First-principles data

formula  symmetry  system  functional  remark  result  experimental value
Co3Se4  C2/m  -  DFT-HSE06  -  maximum atom-resolved spin moment 1.150 μB  -
Bi2InSbSe6  -  sheet  PBE0@PBE  -  theoretical minimum direct energy gap 2.229 eV  -
ordered Ge1.5Sn1.5N4  #9  -  DFT-r2SCAN  -  V/N 14.4 Å^3/atom  -
Ga5AlSbAs5  Pm  -  DFT-PBE  -  crystal density 4.861 g/cm^3; mean distance to the closest neighbouring atom 2.500 Å; unit cell dimension a 7.146 Å; unit cell dimension b 4.126 Å; lattice parameter c 10.10 Å; ∠(a, c) of the conventional cell 90.02 deg  -
natroxalate (NaCO2)  -  +0.5% uniaxial strain along [010]  DFT-PBEsol  -  maximum distance from Na to its first-shell neighbors 2.524 Å; ⟨ε⊥⟩ -0.199 %  -
TaSi  #225  -  RPBE  -  V/N 17.4 Å^3/atom  -
BiScO3  #99  -  rev-vdW-DF2  -  V/N 14.5 Å^3/atom  BiScO3 (C2): volume = 13.73 Å³/atom (diffraction)
PtNiGe  #194  -  DFT (LDA)  -  theoretical band gap Eg 0.00 eV  -
β-NiAs2  -  -  DFT-PBEsol  -  ΔEf -0.30 eV/atom  -
InBeN  #64  -  WC  doubtful: it includes the strain energy of another functional's geometry  ΔEf -0.51 eV/atom  -
Sn2GePb  #156  -  WC  -  V/N 32.9 Å^3/atom  -
H2PbO2  #8  -  DFT-PBEsol  -  Pb-site bond length averaged over the 6 nearest neighbours 2.552 Å  -